Computed values

HSE run on ZrGeO4 (zirconium germanate) [I41/a, #88] finished: calculated E_gap = 5.85 eV
MS0 run on Cu2SrO3 [Pmmn, #59] finished: calculated E_gap = 0.00 eV
mBEEF run on Bi2AgF8 [C2/m, #12], external pressure of 5 GPa finished: calculated E_gap = 0.00 eV
HISS run on Mn2Pt10AsP [I4/mmm], no spin finished: calculated E_gap = 0.00 eV
DFT-LDA run on Rb2TlBr3 [Immm] finished: calculated E_gap = 3.43 eV
M06-SX run on 3R-silver indium oxide, (11-20)-plane biaxial strain: -3% finished: calculated E_gap = 2.07 eV [observed: unstrained AgInO2 (3-layer polytype, R-3m): band gap = 2.05 eV (powder, diffuse reflectance)]
HSE run on HfCs2Br5I [I4mm, #107], +2% biaxial (110) strain at constant perpendicular cell length finished: calculated E_gap = 3.92 eV
HSE run on ZnCa4O5 [I4, #79], (001)-plane biaxial strain: +1% finished: calculated E_gap = 4.66 eV
r²SCAN run on PuSe [Pm-3m] finished: calculated E_gap = 0.00 eV
r2SCANh run on C9H8BrNO2 [P-1, #2] finished: calculated E_gap = 2.79 eV
vdW-DF-cx run on ordered Zr0.25Hf0.75Si0.75Ge0.25 [Pm, #6] finished: calculated E_gap = 0.00 eV
HSE06+D3 run on C8H16N2O8S2 [P-1, #2], external pressure of 3 GPa finished: calculated E_gap = 4.47 eV
r²SCAN run on Fe2Co9Pd [P3m1], +1% uniaxial strain along [0001] finished: calculated E_gap = 0.00 eV
vdW-DF-C09 run on Al3N2P [Cmc21], on the lattice of Ga3N2P finished: calculated E_gap = 2.70 eV
r²SCAN run on GaZn2Rh [P21/m, #11], (001)-plane biaxial strain: -1% finished: calculated E_gap = 0.00 eV
SCAN+rVV10 run on ZrS3 (zirconium trisulfide) [P21/m, #11], uniaxially strained by -2.25% along [001] finished: calculated E_gap = 1.45 eV [observed: unstrained ZrS3 (P21/m): optical gap = 2.0 eV (rounded literature value)]